HSE06 predicts that monoclinic SrO<sub>2</sub> (#15) (remark: doubtful: the differences between the cells may be largely numerical noise or rounding) has a harmonic average of the effective mass of holes over crystal directions of 1.610 m_0.

EAM (force field) predicts that orthorhombic Ta<sub>5</sub>Mo (#65) (pressure: 4 GPa) has a volume per atom of 17.2 A^3/atom.

HSE06 predicts that tetragonal Ag<sub>2</sub>InSbSe<sub>4</sub> (#119) has a near-Fermi-level density of states (DOS, window half-width ≈ 0.2 eV) of 0.160 states/eV per atom.

MVS predicts that rhombohedral KNa<sub>2</sub>YCl<sub>6</sub> (#146) ((0001)-plane biaxial strain: +3%, cell clamped out of plane) has a theoretical energy gap of 6.28 eV.

HSE12 predicts that monoclinic CaCdMn<sub>8</sub>As<sub>4</sub> (#10) has a magnetic moment of 2.42 μB/atom.

HSE06 gives monoclinic Bi<sub>2</sub>Si<sub>2</sub>O<sub>7</sub> (#12) a unit cell dimension a of 7.069 Å, a b-axis length of 9.347 Å, a length of lattice vector c of 4.716 Å, a density of 6.349 g cm⁻³, an average nearest-neighbor distance of 1.749 Å and a β (conventional cell) of 100.3 °.

HSE06 gives tetragonal Ti<sub>2</sub>MnPd<sub>2</sub>CoAl<sub>2</sub> (#115) (remark: doubtful) an enthalpy of formation of -0.57 eV/atom.

BLYP predicts that trigonal PdAu<sub>3</sub>Ga<sub>6</sub> (#156) (pressure: 16 GPa) has a theoretical energy gap of 0.00 eV.

r2SCAN gives trigonal ordered Si<sub>0.25</sub>Ge<sub>0.75</sub> (#156) (+1.5% (0001) biaxial strain) a unit cell dimension a of 4.016 Å, a length of lattice vector c of 12.95 Å, a density of 4.515 g cm⁻³, an average nearest-neighbor distance of 2.435 Å, a shortest bond length from Si to its first coordination sphere of 2.403 Å and a longest Si bond length in the first coordination shell of 2.429 Å.

r2SCAN gives rhombohedral MnFe<sub>3</sub>Pb<sub>4</sub> (#146) (remark: doubtful: it includes the strain energy of another functional's geometry) an enthalpy of formation of 0.51 eV/atom.

SCAN predicts that cubic TiCoBi (#216) (lattice parameters set to TiCoSb values) has a theoretical E<sub>g</sub> (direct) of 2.005 eV.

PET-OMAD-S (machine-learned potential) predicts that cubic V<sub>3</sub>InN (#221) has a minimum optical phonon frequency ω<sub>min</sub> at the Γ point (imaginary modes negative) of 169.1 1/cm.

DD-r2SCANH predicts that monoclinic ordered InBr<sub>0.8</sub>I<sub>0.2</sub> (#12) has a theoretical energy gap of 2.10 eV.

LDA gives Ba2HfSTe2Se (Immm) a theoretical E<sub>g</sub> (direct) of 0.149 eV.

LDA predicts that orthorhombic Mg<sub>2</sub>RhIn (#63) (shear strain of +1.2% between the [001] and [010] directions) has a theoretical energy gap of 0.00 eV.

PET-OMat-S (machine-learned potential) predicts that FeCo2Ga (Fm-3m) has an enthalpy of formation of -0.22 eV/atom. In the lab, it shows a formation enthalpy of -103.2 kJ/mol (powder, 298 K, high-temperature direct synthesis calorimetry).